Simulation summary

When Zn3Te2Br2 [Cm, no. 8] is calculated with hybrid DFT (HSE06), the calculated electronic band gap is 2.23 eV.

We ran hybrid DFT (HSE06) on V2Ba2O7 [P-1, no. 2] and found that its calculated electronic band gap is 5.15 eV. When V2Ba2O7 (P-1) is measured, the band gap is 3.09 eV (powder, UV-visible absorption edge).

We ran hybrid DFT (HSE06) on K4SiO4 [C2/c, no. 15] and found that its calculated electronic band gap is 4.59 eV.

When AgLi3Te2 [Cmcm, no. 63] is calculated with hybrid DFT (HSE06), the calculated electronic band gap is 2.52 eV.

When LiAlTe2 [I-42d] is calculated with DFT (r2SCAN), the calculated electronic band gap is 2.78 eV.

We ran DFT (r2SCAN) on HfSiAs [P4/nmm, no. 129] and found that its calculated electronic band gap is 0.00 eV.

When CsBa3N3Te3 [P2/m, no. 10] is calculated with hybrid DFT (HSE06), the calculated electronic band gap is 2.51 eV.

We ran hybrid DFT (HSE06) on InTlCl6 [R-3, no. 148] and found that its calculated electronic band gap is 2.50 eV.